First-principles data

HSE06 run on KLiCu2Br4 (I222), (001) surface, 4.2 Å film finished: ionization potential = 6.46 eV
r2SCAN run on HfAu5 (C2/m) finished: unit-cell edge length a = 9.252 Å, cell parameter along the b axis = 3.954 Å, lattice parameter c = 6.179 Å
HSE06 run on (100) tetragonal HfCuGe2 surface (P4/nmm), slab thickness = 3.8 Å finished: calculated bandgap energy = 0.00 eV [measured: bulk HfCuGe2 (P4/nmm): band gap = 0 eV (a metal, no gap)]
HSE06 run on Ta5Nb3Co8 (Cm) (remark: doubtful: it includes the strain energy of another functional's geometry) finished: enthalpy of mixing ΔH_mix from the Cmcm end members TaCo and NbCo = -0.443 meV per atom
PET-OMat-S (machine-learned potential) run on (100) tetragonal MgCuZn2Se4 surface (I-42m), slab thickness = 8.4 Å finished: surface energy σ = 0.68 J/m^2
HSE06 run on trigonal MgZn5SeTe5 (P3m1), neutral Mg self-interstitial (Mg_{i}), periodic cell with 36 atoms finished: calculated largest energy gap near the Fermi level = 1.220 eV, calculated HOMO-LUMO gap = 1.220 eV
HSEsol run on (11-20) trigonal AuAg4In surface (P3m1), slab thickness = 8.9 Å finished: work function φ = 4.18 eV
HSE06+D3(BJ) run on trigonal Pt5S2Se3Te5 (P3m1), P substituting for Te (P_{Te}) (site 4 of 5), 1/15 substitution finished: electronic DOS in a window of about ±0.4 eV centered on the Fermi energy = 0.198 states/eV per atom
HSE06 run on monoclinic KMgSbBr4Cl2 (C2) finished: Voigt–Reuss–Hill shear modulus = 5.55 GPa, modulus of elasticity (Hill average) = 14.70 GPa, enthalpy of mixing ΔH_mix from the P312 end members KMgSbCl6 and KMgSbBr6 = 0.371 meV per atom, Poisson's ratio (Hill) = 0.326, longitudinal sound speed in the polycrystalline material = 2.611 km s⁻¹, transverse acoustic velocity v_T in polycrystalline form = 1.328 km s⁻¹
PET-OMAD-S (machine-learned potential) run on monoclinic MoAl4 (Cm), Cu substituting for Mo (Cu_{Mo}) (10-fold site), 1/6 substitution finished: substitutional energy = 1.33 eV
HSE06 run on (100) orthorhombic YWN3 surface (Ama2), slab thickness = 7.5 Å finished: ionization potential = 5.09 eV
r2SCAN run on (110) tetragonal Ti2NbCo surface (P4/mmm), slab thickness = 8.5 Å finished: electronic DOS in a window of about ±0.2 eV centered on the Fermi energy = 0.892 states/eV per atom
HSE06 run on (110) cubic MgScPtAu surface (F-43m), slab thickness = 4.6 Å (remark: doubtful: it includes the strain energy of another functional's geometry) finished: surface energy σ = 1.14 J/m^2
N12 run on Sn2Si3Ge2C (Pm) finished: enthalpy of formation = 0.34 eV atom⁻¹
HSE12 run on (100) tetragonal Mn3Co surface (I4/mmm), slab thickness = 3.5 Å finished: magnetic moment per atom = 3.61 μ_B/atom
PBEsol run on wolframite-type MgMoO4 (P2/c), Hf substituting for Mo, 1 in 4 finished: calculated largest energy gap near the Fermi level = 2.369 eV, calculated HOMO-LUMO gap = 0.000 eV [measured: MgMoO4 (C2/m): optical gap = 4.97 eV (the energy at which the edge's Urbach tails converge, from 100 to 500 K, by optical absorption, on a single crystal)]
HSE06 run on monoclinic Cu2HgGeS2Se2 (C2), Bi substituting for Se (Bi_{Se}), 1/8 substitution finished: substitutional energy = 1.87 eV
HSE06 run on Mn3B2O6 (Pnnm), Se substituting for O (site 1 of 2), 1 in 24 (remark: not the ground state) finished: substitutional energy = 5.06 eV
HSEsol run on beta-lithium iron phosphate, neutral Fe-site vacancy (V_{Fe}), periodic cell with 28 atoms finished: calculated largest energy gap near the Fermi level = 1.427 eV, calculated HOMO-LUMO gap = 1.014 eV, cell spin magnetic moment = 14 Bohr magnetons, maximum local spin moment = 4.199 Bohr magnetons
LDA run on tetradymite-type Sb2SeTe2, Mo substituting for Sb (Mo_{Sb}), 1/14 substitution finished: cell spin magnetic moment = 2.991 Bohr magnetons, maximum local spin moment = 2.113 Bohr magnetons
HSE06 run on GaAl3P2As2 (Amm2) finished: atomic volume = 21.7 Å3/atom
r2SCAN run on (100) tetragonal Fe4Pt4Ni surface (I4/mmm), slab thickness = 8.1 Å finished: electronic DOS in a window of about ±0.2 eV centered on the Fermi energy = 0.745 states/eV per atom, spin polarisation in the vicinity of the Fermi level = -58.25 %, maximum local spin moment = 3.251 Bohr magnetons
SevenNet-l3i5+D3(BJ) (machine-learned potential) run on AlSb (F-43m), Li substituting for Al, 1 in 27 finished: substitutional energy = -0.67 eV
MACE-MPA-0 (machine-learned potential) run on tetragonal LaPd2Sb2 (P4/nmm) finished: atomic volume = 23.3 Å3/atom
r2SCAN run on Zr3TaSi2 (Fmm2), neutral Ta vacancy, 36-atom cell finished: average displacement of first-nearest-neighbor atoms away from the defect site = 0.021 Å, maximum displacement of a host atom from its unrelaxed position = 0.087 Å
PBEsol run on Cu3AsSSe3 (Cm), Bi substituting for As, 1 in 4 finished: electronic DOS in a window of about ±0.4 eV centered on the Fermi energy = 0.442 states/eV per atom
LDA run on (100) D023 zirconium trialuminide surface (I4/mmm), slab thickness = 8.0 Å (remark: doubtful: it includes the strain energy of another functional's geometry) finished: surface energy σ = 1.96 J/m^2
HSE06 run on (110) tetragonal LaCu2 surface (I4_1/amd), slab thickness = 12.7 Å finished: electronic DOS in a window of about ±0.2 eV centered on the Fermi energy = 0.561 states/eV per atom
PBEsol run on TaNbPd (P4/nmm), (100) surface, 4.9 Å film finished: surface energy σ = 2.70 J/m^2
HSE06 run on (010) orthorhombic Cs2PdAuO4 surface (Amm2), slab thickness = 7.8 Å finished: calculated bandgap energy = 0.00 eV
r2SCAN run on tetragonal Ba2Cd (I4/mmm) finished: electronic DOS in a window of about ±0.2 eV centered on the Fermi energy = 0.992 states/eV per atom, mean Fermi speed = 4.308 10⁵ m/s
HSE06 run on CuHgF5 (P-1), neutral Hg-on-Cu antisite, 28-atom cell (remark: doubtful: the moment doesn't fit the electron count, so bands are partly filled on this k-mesh) finished: calculated largest energy gap near the Fermi level = 1.429 eV, calculated HOMO-LUMO gap = 0.000 eV, cell spin magnetic moment = 1.995 Bohr magnetons, maximum local spin moment = 1.192 Bohr magnetons